Simulation summary

r²SCAN run on WPt (space group Fd-3m) finished: net spin moment = 0.00 Bohr magnetons per atom
r2SCAN+rVV10 run on BaSrZrSnO6(110) slab (space group F-43m) finished: specific surface energy = 1.59 J m-2
the study of doping limits (r2SCAN+rVV10, against HSE06's band edges) run on ordered CdTe0.25Se0.75 (space group I-42m) finished: VBM-referenced Fermi energy at the hole-doping limit = -0.06 eV, upper limit of the Fermi level under n-type doping, measured down from the CBM = -0.77 eV, lesser of the p-type doping limit above EV and the n-type doping limit below EC = -0.77 eV
r2SCAN+rVV10 run on β-zinc oxalate finished: ΔHf = -1.37 eV atom⁻¹; vs measured: formation enthalpy = -984.7 kJ/mol (powder)
r²SCAN run on FeIr8 (space group I4/mmm) finished: B0 = 343 GPa
HSE06 run on BiSnSe2Br (space group C2/m) finished: theoretical direct band gap = 1.02 eV, bandgap calculated with spin–orbit coupling (SOC) = 0.23 eV
r²SCAN run on Y6AgS4 (space group C2/m) finished: G = 39 GPa, E-modulus = 101 GPa
r2SCAN+rVV10 run on RuHg7As8P8 (space group P1) finished: net spin moment = 0.00 Bohr magnetons per atom